monoclinic C5H4O3 (P21/c), at 4 GPa
functional: MACE-MPA-0+D3(BJ) (machine-learned potential)
volume: 8.8 Å³/atom
experiment: C5H4O3 (P21/c) at ambient pressure: volume 9.97 Å³/atom (120 K, diffraction)

orthorhombic Hg2InRbTe4 (I222)
functional: DFT (PBEsol)
transverse speed of sound in a polycrystal: 1.116 km/s
elastic Debye temperature: 111.2 K

rhombohedral AgInSeTe (R3m), +2.4% biaxial strain in the (0001) plane, other dimensions held
functional: HSE06 hybrid DFT
calculated band gap: 0.00 eV

tetragonal CsNbTe4Tl2 (I-42m)
functional: r2SCAN meta-GGA
hole mass (harmonic mean over directions): 0.538 m_e

rhombohedral C2Hf3Mo2N3 (R3m), on the lattice of Hf3Cr2C2N3
functional: HSE06 hybrid DFT
calculated band gap: 0.00 eV

rhombohedral CuLaLiPd (R3m)
functional: PET-OMat-S (machine-learned potential)
lowest optical phonon at the zone centre (negative if imaginary): 82.80 cm⁻¹

alpha-tellurium dioxide (P41212), +1% biaxial strain in the (001) plane
functional: SCAN+rVV10
electron effective mass: 0.92 m_e

Zr (Fm-3m)
functional: rev-vdW-DF2
transverse speed of sound in a polycrystal: 2.104 km/s
elastic Debye temperature: 248.3 K
experiment: Zr (P63/mmc): transverse speed of sound 2.3 km/s, Debye temperature 291 K (calorimetric, low-temperature limit)